DFT results

Compound  Space group  Method  Remark  Formation energy from the elements [eV/atom]  experiment
monoclinic Ni2MnPt6Fe3  C2/m  DFT (PBEsol)  not the ground state  -0.19  -
orthorhombic AlGaNiRu  Pmmm  optB86b-vdW  -  -0.55  -
NiPd2Pt3Sb6  R-3  DFT (r2SCAN)  -  -0.40  -
cubic Ag6IrSc  Fm-3m  DFT (r2SCAN)  -  0.14  -
InAl4Sb2P3  Cm  DFT (PBEsol)  -  -0.30  -
B5N4As  Imm2  DFT (PBEsol)  -  -0.63  -
trigonal SnRb2Cl6  P-3m1  PET-MAD-S 1.6 (machine-learned potential)  -  -1.74  SnRb2Cl6 (Fm-3m): formation enthalpy -1529 kJ/mol (powder, 298 K, solution calorimetry)
monoclinic CuAuK2S2  C2/m  DFT (r2SCAN)  -  -0.87  -